{"formula": "Zn(BF4)2", "sg": "P-3", "xc": "r2SCAN+rVV10", "volume [Å³/atom]": 11.5}
{"formula": "cubic Cs2AgInCl6", "xc": "r2SCAN meta-GGA", "volume [Å³/atom]": 29.1, "experiment": "volume = 28.68 Å³/atom (213 K, diffraction)"}
{"formula": "Li3CuS2", "sg": "R-3c", "xc": "r2SCAN meta-GGA", "volume [Å³/atom]": 16.2}
{"formula": "ThOTe", "sg": "P4/nmm", "xc": "r2SCAN meta-GGA", "volume [Å³/atom]": 24.4, "experiment": "volume = 21.27 Å³/atom (100 K, diffraction)"}
{"formula": "MoCrB4", "sg": "R-3m", "xc": "r2SCAN meta-GGA", "volume [Å³/atom]": 8.4}
{"formula": "La3Au3PbSn2", "sg": "P6_3mc", "xc": "r2SCAN meta-GGA", "volume [Å³/atom]": 28.0}
{"formula": "BiPd2O4", "sg": "P-1", "xc": "r2SCAN meta-GGA", "volume [Å³/atom]": 12.9}
{"formula": "YMnFe2Co2", "sg": "Imm2", "xc": "r2SCAN meta-GGA", "volume [Å³/atom]": 14.4}
{"formula": "U5N6S4", "sg": "I4/mmm", "xc": "r2SCAN meta-GGA", "volume [Å³/atom]": 15.1}
{"formula": "BaRhAsF", "sg": "P4/nmm", "xc": "r2SCAN meta-GGA", "volume [Å³/atom]": 20.6}
{"formula": "SrHF", "sg": "P4/nmm", "xc": "r2SCAN meta-GGA", "volume [Å³/atom]": 15.9}
{"formula": "HfFeH3", "sg": "Cmcm", "xc": "r2SCAN meta-GGA", "volume [Å³/atom]": 7.8}